First-principles data

- In1 S2 Ta1 (P-6m2, hexagonal): DFT (PBE) mean density of states in a window of roughly ±0.2 eV centred on E$_F$ 0.314 states/eV per atom, mean magnitude of the group velocity on the Fermi surface 5.181 10⁵ m/s
- VNiSi (F-43m), (110) surface, 3.9 Å film: PET-OMat-S (machine-learned potential) surface energy σ 2.05 J/m2
- Mo2 S1 Se3 (P3m1, trigonal), neutral Mo-site vacancy (VMo) (next to 3 S and 3 Se), 24-atom host supercell, chemical potentials taken from the elemental phases: DFT-LDA (remark: doubtful: it includes the strain energy of another functional's geometry) ΔE$_f$ 5.91 eV
- In2SbAs (P-4m2): PBE+D3(BJ) volume per atom 31.5 Å³/atom
- C3 Ta2 Zr1 (P-3m1, trigonal), vanadium incorporated on the Zr sublattice, substituted fraction x = 1/4: r2SCAN meta-GGA mean density of states in a window of roughly ±0.4 eV centred on E$_F$ 0.333 states/eV per atom
- InAl3AsP3 (Cm): PET-OMAD-S (machine-learned potential) volume per atom 22.1 Å³/atom
- Ge1 N2 O1 Si1 (P2$_1$, monoclinic): DFT-LDA D$_{calc}$ 3.811 g/cm^3, average nearest-neighbor distance 1.685 angstrom, lattice parameter a 5.330 angstrom, unit-cell parameter b 4.951 angstrom, unit cell dimension c 5.347 angstrom, cell angle beta (conventional cell) 116.7 degrees
- BaNbMnAs2 (I-4m2), (100) surface, 4.0 Å film: DFT (PBE) work function φ 4.01 eV
- Pd2Au3Ag (C2/m), (100) surface, 6.9 Å film: r2SCAN meta-GGA surface energy σ 1.08 J/m2
- B1 Ga1 O2 S1(010) (Ima2, orthorhombic), 9.0-Å-thick slab: MACE-MPA-0 (machine-learned potential) surface energy σ 0.27 J/m2
- 3R-MoSSe, 2D sheet, thickness 1 layer: PW91 (remark: doubtful: it includes the strain energy of another functional's geometry) formation energy -0.78 eV per atom
- C1 Ge3 Si4 (P-43m, cubic), neutral C-site vacancy (VC), 32-atom host supercell, chemical potentials taken from the elemental phases: PET-MAD-S 1.6 (machine-learned potential) ΔE$_f$ 0.90 eV
- B2 Co1 Fe1(010) (Pmc2$_1$, orthorhombic), 11.7-Å-thick slab: DFT (PBEsol) mean density of states in a window of roughly ±0.2 eV centred on E$_F$ 0.729 states/eV per atom, spin polarisation in the vicinity of the Fermi level -36.82 %, largest atomic spin magnetic moment 1.960 μ_B
- Cu2 Se2 Tl1(100) (I4/mmm, tetragonal), 5.7-Å-thick slab: DFT (PBE) (remark: doubtful: it includes the strain energy of another functional's geometry) surface energy σ 0.28 J/m2
- Ge1 O12 Si1 Sn2 Zn4 (R3, rhombohedral): MACE-MPA-0+D3(BJ) (machine-learned potential) formation energy -1.86 eV per atom
- Rh2 S7 Ta2 Te1, 2D sheet: DFT (PBE) average nearest-neighbor distance 2.415 angstrom, separation of the outermost nuclei along the surface normal 3.274 angstrom, lattice parameter a 3.505 angstrom, unit-cell parameter b 11.63 angstrom, mean interatomic distance between tellurium and its 3 nearest neighbouring atoms 2.626 angstrom, mean interatomic distance between sulfur and its 3 nearest neighbouring atoms 2.454 angstrom
- Al1 In1 P1 Sb1 (R3m, rhombohedral), Si incorporated on the P sublattice (SiP), substituted fraction x = 1/7: DFT (PBE) lattice parameter a 4.309 angstrom, unit cell dimension c 21.14 angstrom, average of the 4 shortest interatomic distances from the doping site 2.551 angstrom, relative change in volume per atom 0.517 %
- I1 Ni2 P1(100) (Pmn2$_1$, orthorhombic), 3.5-Å-thick slab: r²SCAN+rVV10 calculated VBM–CBM gap 0.00 eV
- Al2 In4 P1 Sb5 (P3m1, trigonal), Se incorporated on the Sb sublattice (SeSb) (site 1 of 5), substituted fraction x = 1/15: DFT (PBEsol) substitutional energy -0.45 eV
- Ba1 Si12 Sr1 (Amm2, orthorhombic): DFT-LDA volume per atom 18.9 Å³/atom
- Bi3 Sb1 Te6 (Cm, monoclinic), 2D sheet, 2-layer: PET-OMAD-S+D3(BJ) (machine-learned potential) cleavage energy 0.74 J/m2
- C3 Hf1 Ta2 (P-3m1, trigonal): DFT (PBEsol) formation energy -0.83 eV per atom
- columbium carbide(110) (F-43m, cubic), 10.2-Å-thick slab: DFT-LDA (remark: doubtful: it includes the strain energy of another functional's geometry) surface energy σ 2.33 J/m2 [expt.: NbC (Fm-3m): mean surface energy = 2.35 J/m²]
- Hg1 S1 Se1 Zn1(11-20) (R3m, rhombohedral), 6.1-Å-thick slab: DFT (PBEsol) average nearest-neighbor distance 2.358 angstrom, film thickness (nucleus to nucleus) 4.459 angstrom, shortest interatomic distance 2.252 angstrom
- MoAl5 (P-1), neutral Al vacancy (next to 10 Al and 2 Mo), 36-atom cell: DFT (PBEsol) mean density of states in a window of roughly ±0.4 eV centred on E$_F$ 0.218 states/eV per atom
- Mo1 S6 Se2 W3 (Cm, monoclinic), 2D sheet, 2-layer: DFT-LDA (remark: doubtful) electron affinity χ 4.63 eV
- Ge3 N8 Si3 (P-6, hexagonal), neutral Si-on-Ge antisite (SiGe), supercell of 28 atoms: HSE06 hybrid DFT calculated widest gap in the density of states around E$_F$ 5.089 eV, calculated ε(lowest unoccupied) − ε(highest occupied) 5.089 eV
- GeP, sheet: HSE06 hybrid DFT electron affinity χ 3.74 eV
- RuAu4 (R-3m), under +1.5% of biaxial strain in the (0001) plane ({111} on the underlying cubic axes): PW91 mean density of states in a window of roughly ±0.4 eV centred on E$_F$ 0.725 states/eV per atom, spin polarisation in the vicinity of the Fermi level -1.88 %, largest atomic spin magnetic moment 0.794 μ_B
- SnSi5C6 (P31m), neutral C vacancy (site 2 of 3), 36-atom cell, from the pure elements: SevenNet-l3i5+D3(BJ) (machine-learned potential) ΔE$_f$ 3.39 eV
- As2 Cd4 S1(11-20) (P3m1, trigonal), 6.7-Å-thick slab: r2SCAN meta-GGA (remark: doubtful: it includes the strain energy of another functional's geometry) surface energy σ 0.29 J/m2
- Al2 Ga1 N3(010) (Imm2, orthorhombic), 9.4-Å-thick slab: PBE+D3(BJ) calculated E$_g$ (direct) 2.515 eV [expt.: Al2 Ga1 N3 (alloy, P63mc): band gap = 4.87 eV (film, optical transmittance and reflectance)]